With DFT (PBEsol), we obtain for Ta2NbN3 (No. 187) a cell volume per atom of 10.7 Å^3/atom.

With DFT (PBEsol), we obtain for In4P3Bi (No. 215) a calculated band-gap energy of 0.00 eV.

With mBJ, we obtain for rhombohedral NaN3 a CBM effective mass of 2.02 m0.

With DFT (PBE), we obtain for AlB2-type TaB2 (No. 191) a cell volume per atom of 9.2 Å^3/atom. Experimentally, it has a volume of 8.90 Å³/atom (diffraction).

Calculations on TiTaN (P3m1) with PET-OMat-S (machine-learned potential) yield a Voigt–Reuss–Hill shear modulus of 102.2 GPa, an isotropic Young's modulus in the Voigt–Reuss–Hill (VRH) scheme of 265.5 GPa, a C11 of 404.8 GPa, a C12 of 134.3 GPa, a C13 of 124.2 GPa and a C33 of 410.9 GPa.

With DFT (PBEsol), we obtain for ZrAl (P4/mmm) a bulk modulus B of 111 GPa.

With GW (G0W0@PBEsol), we obtain for CsMgF3 (No. 221) a calculated band-gap energy of 10.59 eV.

Calculations on KNa2CuO2 (I4mm) (at 8 GPa) with DFT (r2SCAN) yield a calculated lowest direct band-gap energy E_dir of 2.693 eV.

With rev-vdW-DF2, we obtain for graphite (C) (No. 194) (+1.5% equibiaxial strain in (0001)) a C44 of 13.63 GPa, a ΔE vs. the undeformed cell of 14.20 meV atom⁻¹, an avg. in-plane stress (+ = tension) of 17.34 GPa and a ν_VRH of 0.167. Measurements on unstrained C (graphite, P63/mmc) find a C44 of 4.5 GPa and a Poisson's ratio of 0.31 (polycrystal, 298 K, isotropic graphite, extrapolated to zero porosity).

With DFT (PBE), we obtain for Na2O (Fm-3m) a polycrystalline longitudinal elastic wave velocity v_l of 6.071 km/s, an isotropic aggregate V_S of 3.607 km/s and a Debye temperature (elastic) of 486.8 K.

With DFT (LDA), we obtain for CsCl-type CaCd an electronic DOS in a window of about ±0.2 eV centered on the Fermi energy of 0.617 states/eV per atom, an average v_F of 7.062 10⁵ m/s, a Voigt–Reuss–Hill shear modulus of 22.73 GPa, an isotropic Young's modulus in the Voigt–Reuss–Hill (VRH) scheme of 57.68 GPa, a C11 of 56.59 GPa and a C12 of 34.03 GPa.

Calculations on β-Sn (No. 141) (+2.4% equibiaxial strain in (001)) with GFN1-xTB (tight binding) yield a ΔE vs. the undeformed cell of 20.59 meV atom⁻¹ and an avg. in-plane stress (+ = tension) of 5.897 GPa.

Calculations on CoAl (No. 166) with DFT (PBEsol) yield a lattice parameter along the a axis of 3.991 Å, a unit-cell edge length c of 4.891 Å, a theoretical density of 6.345 g/cm^3, a mean nearest-neighbour (NN) spacing of 2.444 Å and a Co–neighbour distance averaged over the 8 closest atoms of 2.444 Å. Measurements on CoAl (Pm-3m) find a density of 6.04 g/cm³ (given as specific gravity).

With PBEsol+D3(BJ), we obtain for NaCl-type SrO a CBM effective mass of 0.50 m0. When it is measured, the electron mass is 0.77 m_e (polaron, Hall mobility).

With DFT (LDA), we obtain for TaNi3 (No. 139) (cell parameters taken from TaGa3) an electronic DOS in a window of about ±0.2 eV centered on the Fermi energy of 0.515 states/eV per atom, an average v_F of 3.591 10⁵ m/s and a largest single-site spin moment (m_max) of 0.000 μ_B.

Calculations on Li2AuSn (No. 216) with PET-OMAD-S (machine-learned potential) yield a cell volume per atom of 16.6 Å^3/atom. In experiments on it, the volume is 16.68 Å³/atom (diffraction).

With DFT (PBEsol), we obtain for ordered Al0.25In0.75P (No. 215) a polycrystalline longitudinal elastic wave velocity v_l of 5.256 km/s, an isotropic aggregate V_S of 2.856 km/s and a Debye temperature (elastic) of 329.0 K.

With DFT (PBE), we obtain for BaCu2Se2 (I4/mmm) (-0.5% biaxial strain in the (001) plane) a CBM effective mass of 0.21 m0.

Calculations on TiAg2Al (No. 99) (cell parameters taken from TiCu2Al) with DFT (PBEsol) yield a basal-plane ρλ of 10.02 10⁻¹⁶ Ω m² and a product of resistivity and electron mean free path along the c direction of 9.946 10⁻¹⁶ Ω m².

With DFT (PBEsol), we obtain for Li7Mg (No. 187) an electronic DOS in a window of about ±0.4 eV centered on the Fermi energy of 0.457 states/eV per atom, a highest phonon frequency at q = 0 for the cell used in the calculation of 321.3 cm⁻¹ and a mixing energy relative to Mg and Li in the P63/mmc structure of -15.51 meV atom⁻¹.

With DFT (PBEsol), we obtain for AlBNAs (R3m) (-1% uniaxial strain along [0001]) an isotropic aggregate V_S of 4.933 km/s and a Debye temperature (elastic) of 705.4 K.

Calculations on HfNbC2 (No. 141) with AM05 yield a cell volume per atom of 11.6 Å^3/atom.

Calculations on SnZnSe2 (P-4m2) with DFT (PBEsol) yield a lowest ω_opt(Γ) (< 0 if imaginary) of 35.31 cm⁻¹.

Calculations on rutile SnO2 (No. 136) (-3% equibiaxial strain in (001)) with DFT (PBEsol) yield an out-of-plane strain normal to (001) of 2.413 %.

With DFT (PBEsol), we obtain for NaCl-type RbBr a Voigt–Reuss–Hill shear modulus of 6.95 GPa, an isotropic Young's modulus in the Voigt–Reuss–Hill (VRH) scheme of 17.87 GPa, a C11 of 33.48 GPa, a C12 of 4.15 GPa, a C44 of 3.99 GPa and a ν_VRH of 0.286. Measurements on it find a shear modulus of 6.5 GPa (298 K, Hill average of single-crystal elastic constants, ultrasonic), a Young's modulus of 17 GPa (polycrystal, 298 K), a C11 of 31.85 GPa (rock salt, single crystal), a C12 of 5 GPa (cubic, single crystal, 300 K), a C44 of 4.085 GPa (4.2 K) and a Poisson's ratio of 0.301 (rock salt, single crystal, 300 K, Hill average of measured single-crystal constants, ultrasonic pulse).

With DFT (PBEsol), we obtain for LiAlO2 (No. 141) a C33 of 210.0 GPa, a C44 of 164.6 GPa, a ν_VRH of 0.177, a polycrystalline longitudinal elastic wave velocity v_l of 9.822 km/s, an isotropic aggregate V_S of 6.151 km/s and a Debye temperature (elastic) of 1016 K. Experimentally, LiAlO2 (phase not stated) has a Debye temperature of 676 K (calorimetric, low-temperature heat capacity).

With DFT (PBEsol), we obtain for In2AlAs3 (I-4m2) (remark: doubtful: the gap is so narrow that the bands may be inverted) a CBM effective mass of 0.02 m0.

Calculations on Cd3SnTe4 (P4/mmm) with DFT (PBEsol) yield a formation energy of -0.27 eV/atom.

Calculations on AlB2-type HfB2 (No. 191) (external pressure of 7.5 GPa) with DFT (r2SCAN) yield a lowest ω_opt(Γ) (< 0 if imaginary) of 464.4 cm⁻¹, a ρ_ph(300 K) in the ab plane of 4.216 μΩ-cm, a phonon-limited electrical resistivity ρ_c at 300 K of 5.121 μΩ-cm, a λ_ep of 0.128 and an electronic MFP λ_e (T = 300 K) of 50.53 nm. As measured, HfB2 (P6/mmm) at ambient pressure has a resistivity of 10 μΩ cm. As measured, HfB2 (hexagonal, P6/mmm) at ambient pressure has a resistivity of 8.8 μΩ cm (298 K).

Calculations on Cd2MgS3 (No. 119) with PBEsol+D3 yield a cell volume per atom of 23.4 Å^3/atom.

Calculations on Ge (external pressure of 1 GPa) with MACE-MPA-0 (machine-learned potential) yield a cell volume per atom of 23.1 Å^3/atom. When Ge (Fd-3m) at ambient pressure is measured, the volume is 22.63 Å³/atom (diffraction).

With DFT (r2SCAN), we obtain for rock-salt LaTe (Fm-3m) (-4.5% biaxial strain in the (111) plane) an electronic DOS in a window of about ±0.2 eV centered on the Fermi energy of 0.594 states/eV per atom, an average v_F of 7.046 10⁵ m/s, a ΔE vs. the undeformed cell of 19.98 meV atom⁻¹ and an avg. in-plane stress (+ = tension) of -2.200 GPa.